B3LYP run on chalcopyrite manganese germanium phosphide finished: calculated bandgap = 2.28 eV
HISS run on orthorhombic Ba3Ho2P4S16 in No. 60, at the r²SCAN equilibrium geometry (remark: 4f levels left out) finished: calculated bandgap = 3.86 eV
r2SCANh run on tetragonal Tl6SI4 in No. 128 finished: calculated bandgap = 2.42 eV [measured: band gap = 2.04 eV (direct)]
PBE run on alpha-NaFeO2-type KBiSe2 finished: calculated bandgap = 1.12 eV [measured: band gap = 1.09 eV (powder, diffuse reflectance)]
r2SCAN with spin-orbit coupling run on trigonal BiTeI (bismuth tellurium iodide) in No. 156, structure from r2SCAN with the rVV10 vdW correction finished: calculated bandgap = 0.36 eV [measured: band gap = 0.38 eV (trigonal layered ambient-pressure phase)]
r2SCANh run on rhombohedral K3B6O10Cl (KBOC) in No. 160, at the r²SCAN equilibrium geometry finished: calculated bandgap = 6.86 eV
r2SCAN+D4 run on CaMg2Bi2 in P-3m1 finished: calculated bandgap = 1.07 eV
DD-RSH-CAM with spin-orbit coupling run on monoclinic LiSrBO3 in No. 14, at the r²SCAN equilibrium geometry finished: calculated bandgap = 8.55 eV [measured: LiSrBO3 (P21/c): optical gap = 5.81 eV (powder, Gd-doped phosphor study, sol-gel, diffuse reflectance)]
PBE0 run on monoclinic CdP4 (cadmium tetraphosphide) in No. 14, at the r²SCAN equilibrium geometry finished: calculated bandgap = 1.67 eV [measured: band gap = 1.15 eV (monoclinic, polycrystal, thermal gap from electrical measurements, resistivity and Hall constant)]
G0W0@r2SCAN run on fluorite cadmium difluoride, at the r²SCAN equilibrium geometry finished: calculated bandgap = 6.45 eV [measured: band gap = 8.0 eV (approximate value)]
B3LYP run on zinc blende aluminum monophosphide finished: calculated bandgap = 2.99 eV [measured: band gap = 2.42 eV (zincblende, 300 K, indirect)]
PBEsol run on Pb2O3 in P21/c finished: calculated bandgap = 1.10 eV